Computed values

Formula	Space group	System	experiment	Theory	Result
Cd2Sn2S3Se	Cm	on the lattice of Pb2Sn2S3Se	-	GGA-PBEsol	theoretical band gap 0.70 eV
B3N2As	I-4m2	+2.25% uniaxial strain along [110]	-	DD-r2SCANH	theoretical band gap 1.90 eV
LaCo2Ge2	I4/mmm	-	a = 4.11, c = 10.26 Å (powder X-ray diffraction)	GGA-PBEsol	density 8.072 g/cm³; mean distance to the nearest neighbour 2.493 Å; lattice constant a 4.006 Å; lattice constant c 10.30 Å; mean distance from the La site to its 16 nearest neighbours 3.210 Å
Sr3Ca3SnS8	R-3m	+1.5% uniaxial strain along [11-20]	-	HSE06 hybrid DFT	theoretical band gap 2.07 eV